formula, space group, theory, result, observed
BaGaAs, P3m1, GGA-PBEsol, formation energy -0.8 eV/atom, -
PdCu4, I4/m, AM05, volume 12 Å³/atom, PdCu4 (P42/m): volume 12.44 Å³/atom (diffraction)